Crystal  Space group  Method  Remark  Result  experiment
rock-salt terbium arsenide  -  r2SCAN+rVV10  4f moments left out  magnetic moment per atom 0.00 μ_B/atom  -
O6 Sr2 Ti1 V1  P4/mmm, No. 123  r2SCAN  -  site magnetic moment (max.) 0.78 Bohr magnetons; μ0M 0.00 T; abs(P(EF)) 0.0 %; magnetic energy difference ΔE = E_other − EFM (lowest-energy other order) -10 meV per magnetic atom  -
Tl2HfI6  P21/c  r2SCAN+rVV10  -  magnetic moment per atom 0.00 μ_B/atom  -
Li2BeSiO4  Pmn21  r2SCAN  -  shear modulus of elasticity 65.8 GPa; modulus of elasticity 166 GPa  -
F6 Fe1 Mn1 Rb1  F-43m, No. 216  HSE06  -  calculated smallest valence-to-conduction band separation at the same k-point 3.50 eV; density 3.79 g/cm^3  -
Fe1 O3 Rb2  Cmcm, No. 63  r2SCAN+U  -  magnetic moment per atom 0.00 μ_B/atom  -
LiMnPO4·6H2O  R3, No. 146  r2SCAN+U+rVV10  -  E_f -1.46 eV per atom  -
Al1 Lu1 Zn1  P63mc, No. 186  r2SCAN  -  B0 82 GPa  -
As1 Cu1 Na2  Cmcm, No. 63  r2SCAN  -  density 3.70 g/cm^3; energy above the convex hull of competing phases -30 meV/atom; cohesion energy 2.70 eV per atom  -
Be1 C1 N2  Cm, No. 8  DD-r2SCANH  -  DD-r2SCANH minimum direct gap minus fundamental gap 0.94 eV  -
Br9 Cs3 Sn2  P3m1, No. 156  HSE06  -  calculated smallest valence-to-conduction band separation at the same k-point 1.37 eV  -
PbCl2-type calcium fluoride  -  HSE06  -  cell volume per atom 12.6 A^3/atom  CaF2 (Fm-3m): volume = 13.50 Å³/atom (100 K, diffraction)
C3 N1  R-3m, No. 166  r2SCAN+rVV10  -  magnetic moment per atom 0.00 μ_B/atom  -
SeO2  Cmce  HSE06  -  calculated electronic band gap 5.10 eV  -
Sc2MnGa6  Fm-3m  PBE  -  site magnetic moment (max.) 2.20 Bohr magnetons; μ0M 0.16 T; abs(P(EF)) 2 %; magnetic energy difference ΔE = E_other − EFM (lowest-energy other order) 95 meV per magnetic atom  -
Al1 Cr1 P2  I-42d, No. 122  PBE  -  site magnetic moment (max.) 2.60 Bohr magnetons; μ0M 0.43 T; abs(P(EF)) 98 %; magnetic energy difference ΔE = E_other − EFM (lowest-energy other order) 70 meV per magnetic atom  -
Cs2 Mn5 O9  P-3m1, No. 164  PBEsol  -  site magnetic moment (max.) 3.21 Bohr magnetons; μ0M 0.00 T; magnetic energy difference ΔE = E_other − EFM (lowest-energy other order) -158 meV per magnetic atom  -
ordered Ba0.25Ca0.75  P63/mmc, No. 194  r2SCAN  -  density 2.20 g/cm^3; cohesion energy 2.04 eV per atom  -
ZrFe4Ru  F-43m  r2SCAN  -  E_f -0.13 eV per atom  -
Na4GeO3(O2)  P-1  r2SCAN  -  magnetic moment per atom 0.00 μ_B/atom  -
Ag2TiBr6  C2/m  rev-vdW-DF2  -  magnetic moment per atom 0.00 μ_B/atom  -
CoSi2O5  Pc  r2SCAN+U  -  density 2.99 g/cm^3; energy above the convex hull of competing phases 17 meV/atom  -
HgHI  P4/nmm  r2SCAN+D4  -  lattice energy UL 58.7 kJ/mol  -
F8 Na2 U1  I4/mmm, No. 139  r2SCAN+U  -  density 4.58 g/cm^3; energy above the convex hull of competing phases -52 meV/atom  -
Lu1 N2 O2 Re1  Cmcm, No. 63  PBE  -  density 7.37 g/cm^3; energy above the convex hull of competing phases 214 meV/atom; cohesion energy 6.25 eV per atom  -
Ba3 Br1 Te4 V1  I4/mcm, No. 140  PBE  -  density 5.30 g/cm^3; energy above the convex hull of competing phases 102 meV/atom; cohesion energy 3.83 eV per atom; DOS at the Fermi level 0.10 per eV per atom  -
gallium vanadate (GaVO4)  I-4, No. 82  r2SCAN  -  cell volume per atom 19.5 A^3/atom  -
perovskite thallium nickelate  -  r2SCAN+U  -  density 9.63 g/cm^3; energy above the convex hull of competing phases 43 meV/atom  -
F7 Fe1 K1 Ru1  Imma, No. 74  r2SCAN  -  magnetic moment per atom 0.00 μ_B/atom  -
Cu1 In1 Mn1 Te3  Cm, No. 8  r2SCAN  -  magnetic moment per atom 0.00 μ_B/atom  -
Li5 N1 O2 Sr1  P63/mmc, No. 194  r2SCAN  -  magnetic moment per atom 0.00 μ_B/atom  -
Ba1 Mn1 Pr2 S5  I4/mcm, No. 140  r2SCAN  -  density 4.81 g/cm^3; energy above the convex hull of competing phases -2 meV/atom  -